Simulation summary

InPS3Se (space group P1, no. 1), -1.5% uniaxial strain along [001] by PET-OMAD-S+D3(BJ) (machine-learned potential) -> volume 22.8 Å³ per atom
NbFePt2 (space group P4/mmm) by PET-OMat-S (machine-learned potential) -> volume 14.8 Å³ per atom
NbMoSi4 (space group C2/m, no. 12) by SevenNet-l3i5 (machine-learned potential) -> volume 14.2 Å³ per atom
Cs2AgCl7 (space group I4/mmm), +1.6% uniaxial strain along [001] by MACE-MPA-0 (machine-learned potential) -> volume 34.6 Å³ per atom
hexagonal ZrO (space group P-62m), +0.8% uniaxial strain along [1-100] by HSE06 -> volume 12.7 Å³ per atom [experiment: unstrained ZrO (Fm-3m): volume = 12.33 Å³/atom (diffraction)]
Ni5Si (space group C2/m, no. 12) by PBEsol -> volume 10.4 Å³ per atom
PtTiCu2 (space group Cmmm) by HISS -> volume 13.7 Å³ per atom
Cd3PClI2 (space group Pm) by AM05 -> volume 35.0 Å³ per atom
RbKP2F8 (space group C2, no. 5) by PBEsol -> volume 17.6 Å³ per atom
MgPtH4 (space group Immm, no. 71) by PBEsol -> volume 9.5 Å³ per atom
Ga2O3 (space group P6_3/mmc, no. 194) by r2SCAN+D3(BJ)-ATM -> volume 10.1 Å³ per atom [experiment: Ga2O3 (C2/m): volume = 10.44 Å³/atom (273 K, diffraction)]
CaS2O6 (space group R3, no. 146) by optB88-vdW -> volume 15.7 Å³ per atom
SnO2 (space group I-4, no. 82) by HSE06 -> volume 24.9 Å³ per atom [experiment: SnO2 (P42/mnm): volume = 11.91 Å³/atom (diffraction)]
4H-ZnS (space group P6_3mc, no. 186), -0.8% uniaxial strain along [0001] by PBEsol -> volume 19.2 Å³ per atom [experiment: unstrained ZnS (4-layer polytype, P63mc): volume = 19.81 Å³/atom (diffraction)]
K3Ag2AuCl6 (space group C2/m) by r2SCAN -> volume 37.0 Å³ per atom
AgLa2C3O9F (space group P-6m2, no. 187) by PBEsol -> volume 12.2 Å³ per atom
CuInS2 (space group P3m1, no. 156) by vdW-DF2 -> volume 24.0 Å³ per atom [experiment: CuInS2 (I-42d): volume = 21.04 Å³/atom (diffraction)]
MgZn3Se2Te2 (space group P3m1, no. 156), at 2 GPa by r2SCAN -> volume 25.8 Å³ per atom
Sc3GaInN5 (space group Imm2, no. 44) by HSE06 -> volume 11.2 Å³ per atom
InAl3P2Sb2 (space group P-4m2, no. 115) by r2SCANh+SOC -> volume 25.9 Å³ per atom
NaCaMgInBr6 (space group R3) by HSE03+SOC -> volume 31.4 Å³ per atom
In4NAs3 (space group Cm, no. 8) by PET-OMat-S (machine-learned potential) -> volume 25.7 Å³ per atom
In4PAs2Sb (space group P-42m, no. 111) by GFN1-xTB (tight binding) -> volume 29.1 Å³ per atom
GeSiO4 (space group Cmmm), -1% biaxial strain in the (001) plane by PBEsol -> volume 8.5 Å³ per atom